Simulation summary

[DFT-r2SCAN] TaFeSi2 [Immm]: net magnetic moment = 0.00 μB per atom
[DFT-r2SCAN] γ′-AlNi3(111) surface [Pm-3m]: surface energy = 2.12 J/m²
[DFT-HSE06] orthorhombic GaLiS2: calculated band gap = 4.25 eV [experiment: band gap 4.15 eV (orthorhombic Pna21, single crystal, optical absorption)]
[G0W0 from r2SCAN (with r2SCAN's spin-orbit coupling added)] SnGa2GeSe6 [Fdd2]: calculated least direct gap by G0W0 with spin-orbit coupling = 1.64 eV, calculated excess of the least direct gap over the band gap by G0W0 with spin-orbit coupling = 0.00 eV
[DFT-r2SCAN] Lu3AlO6 [R-3], (0001) surface: surface energy = 1.67 J/m²
[r2SCANh] Ta3LiO8 [Pma2], treated as non-magnetic: calculated least direct gap = 4.36 eV, density = 7.68 g/cm³
[DFT-r2SCAN] 8H-ZnS [P63mc]: density = 4.13 g/cm³, energy above competing phases = -599 meV/atom, cohesive energy = 3.19 eV/atom [experiment: ZnS (phase not stated): cohesive energy 615.51 kJ/mol (enthalpy of atomisation at 298.15 K); ZnS (α (hexagonal), P63mc): density 4.09 g/cm³ (theoretical density)]
[DFT-r2SCAN] AlMoTi2 [P4/mmm]: shear modulus = 64 GPa, Young's modulus = 166 GPa
[DFT-r2SCAN] Ag2SiSe3 [P21/c]: bulk modulus = 36 GPa
[DFT-HSE06] V3NaO7 [P1]: largest atomic moment = 1.51 μB, magnetisation = 0.00 T, lead of parallel spins over the best other order = -4 meV per magnetic atom
[DFT-PBEsol] FeB-type HfSi: net magnetic moment = 0.00 μB per atom
[DFT-r2SCAN] Pd3CaO4(110) surface [Pm-3n]: surface energy = 1.78 J/m²
[r2SCAN+rVV10] AsS2(21-2) surface [P21]: surface energy = 0.22 J/m²
[DFT-r2SCAN] Pt2NiTa(001) surface [Pmmn], treated as non-magnetic: work function = 5.08 eV
[r2SCAN+rVV10] HgRbAs [P63/mmc] (remark: without spin-orbit coupling): calculated band gap = 0.00 eV
[DFT-r2SCAN] OsCo3Pr2Si4 [P-4m2]: density = 7.80 g/cm³, energy above competing phases = 0 meV/atom, states at Fermi level = 0.45 per eV per atom
[DFT-r2SCAN] TbTh2Si2 [P4/mbm]: volume = 25.2 Å³ per atom
[DFT-r2SCAN] AgMnF6 [P-1], species: H2O: energy given off on taking up H2O = 1.16 eV per molecule, mass that the first step takes up as H2O = 3.3 %
[DFT-r2SCAN] Fe7Mn2(01-13) surface [P-3m1]: work function = 3.86 eV
[DFT-r2SCAN] Mo3V [Fm-3m]: net magnetic moment = 0.00 μB per atom
[r2SCAN+rVV10] GeAsSe [Pnna]: net magnetic moment = 0.00 μB per atom
[the RPA on the spins' coupling (on r2SCAN+U's orbitals)] V4MgCu3O14 [P1] (remark: too small to rank the orders): lead of parallel spins by the RPA = -4 meV per magnetic atom
[DFT-r2SCAN] Au3SrGe [P4/nmm]: density = 11.27 g/cm³, energy above competing phases = -21 meV/atom, cohesive energy = 3.73 eV/atom, states at Fermi level = 0.43 per eV per atom
[DFT-r2SCAN] AlMnHf [Amm2]: largest atomic moment = 3.19 μB, magnetisation = 0.24 T, size of the spin polarisation at Fermi level = 2 %
[DFT-r2SCAN] Ru2Gd2O7(110) surface [Fd-3m]: work function = 4.20 eV
[r2SCAN+rVV10] W4Nb [R-3m]: shear modulus = 135.8 GPa, Young's modulus = 353 GPa
[DFT-r2SCAN] GaZr2 [I4/mcm]: density = 6.86 g/cm³, energy above competing phases = -13 meV/atom, cohesive energy = 5.26 eV/atom, states at Fermi level = 0.84 per eV per atom
[DFT-r2SCAN] LiCoMnO4 [P4322]: net magnetic moment = 0.43 μB per atom
[DFT-r2SCAN] GaCd2CuTe4(102) surface [I-42m]: surface energy = 0.31 J/m²
[DFT-r2SCAN] Sc2MnSe2S2 [Cm]: shear modulus = 34 GPa, Young's modulus = 86 GPa
[PBEsol+DMFT at 600 K with a fixed double counting] tetragonal Heusler SnRhMn2: magnetic ions' share of the states at the poorer edge of the gap by DMFT, taken as 0 if there is no gap or a wide band sets it = 0.00 %, mean lasting moment of the Mn atoms by DMFT = 3.52 μB
[DFT-r2SCAN] beta-HgS [F-43m]: net magnetic moment = 0.00 μB per atom